Computed values

When TaMoOs4Ga2 (P4/mmm) is calculated with DFT-PBE, the modulus of rigidity (G) is 116 GPa and the Young's modulus is 305 GPa.
We ran DFT-HSE06 on Cd2BaP2 (P-3m1, trigonal) and found that its calculated electronic band gap is 1.54 eV. Measurements on Cd2BaP2 (P-3m1) find a band gap of 1.46 eV (powder, photoluminescence).
We ran r2SCAN+U on Mn2Ca3SrO8 (P4mm, tetragonal) and found that its mean atomic volume is 11.8 Å^3/atom.
When VCs2F4 (I4/mmm, tetragonal) is calculated with r2SCAN+U, the site magnetic moment (max.) is 2.27 Bohr magnetons, the magnetisation μ_0M is 0.00 T and the energy gain of the FM state over the most stable alternative spin configuration is -17 meV per magnetic atom.
We ran r2SCAN+rVV10 on CoFeCa2B2 (P-4m2, tetragonal) and found that its crystal density is 3.44 g/cm3, its energy relative to the most stable decomposition products is 67 meV/atom, its cohesive energy is 4.69 eV atom⁻¹ and its DOS at E_F is 0.56 per eV per atom.
When MgZnTe2 (I-42d) is calculated with HSEsol, the enthalpy of formation is -0.79 eV atom⁻¹.
We ran DFT-r2SCAN on Li2MnAgP2 (P4/nmm) and found that its crystal density is 3.88 g/cm3, its energy relative to the most stable decomposition products is 112 meV/atom, its cohesive energy is 3.14 eV atom⁻¹ and its DOS at E_F is 0.32 per eV per atom.
We ran DFT-r2SCAN on Cs3SbTe4 (P-421c) and found that its mean atomic volume is 49.9 Å^3/atom.
We ran r2SCANh on Lu2Hf5O13 (P-1) and found that its total magnetic moment per atom is 0.00 μB/atom.
When Ni2Lu4C5 (Pmm2, orthorhombic) is calculated with DFT-r2SCAN, the mean atomic volume is 13.1 Å^3/atom.
When TlTaF6 (Fm-3m) is calculated with DFT-HSE06, the calculated electronic band gap is 6.34 eV.
When Zr3CuS6 (P1, triclinic) is calculated with DFT-r2SCAN, the calculated electronic band gap is 0.00 eV.